Simulation summary

Crystal; Symmetry; Theory; V/N [Å3/atom]; measured
tetragonal InAl3Sb2As2; #115; PBE+D3(BJ); 27.1; -
AgInTe2 chalcopyrite; -; LDA; 31.6; volume 33.02 Å³/atom (diffraction)